Simulation summary

- Na2ThAs2 [P-3m1], (10-11) surface, 6.9 Å film: HSE06 calculated smallest valence-to-conduction band gap at the same k-point 0.863 eV
- (100)-oriented KCuO2 surface [Cmcm, #63], film thickness 6.7 Å: HSE06 calculated smallest valence-to-conduction band gap at the same k-point 2.522 eV
- Ba2CaTeO6 [Fm-3m], (110) surface, 8.9 Å film: HSE06 calculated smallest valence-to-conduction band gap at the same k-point 3.648 eV
- MgSn3O4 [I4mm, #107]: HSEsol calculated smallest valence-to-conduction band gap at the same k-point 2.302 eV
- (100)-oriented CsTlCu2Cl4 surface [I222, #23], film thickness 7.4 Å: LDA calculated smallest valence-to-conduction band gap at the same k-point 2.799 eV
- Ca2N2I [C2/c], (010) surface, 8.1 Å film: HSEsol calculated smallest valence-to-conduction band gap at the same k-point 1.569 eV
- (010)-oriented Ba2Zn2PAsO surface [Cm, #8], film thickness 6.1 Å: HSE06 calculated smallest valence-to-conduction band gap at the same k-point 1.489 eV
- GeS [P3m1], sheet, 2 layers: HSE06 calculated smallest valence-to-conduction band gap at the same k-point 2.522 eV [experimental value: bulk GeS (Pnma): smallest direct gap = 1.59 eV (single crystal, 295 K, photoreflectance)]
- Cd5S4Se [I-4, #82]: HSE06 calculated smallest valence-to-conduction band gap at the same k-point 1.950 eV
- CsNaPH [P3m1, #156]: HISS calculated smallest valence-to-conduction band gap at the same k-point 2.280 eV
- BeZn3S4 [I-42m], (100) surface, 5.2 Å film: PBEsol calculated smallest valence-to-conduction band gap at the same k-point 0.941 eV
- (100)-oriented K2CaSn2S4 surface [C2/m, #12], film thickness 6.5 Å: HISS calculated smallest valence-to-conduction band gap at the same k-point 2.545 eV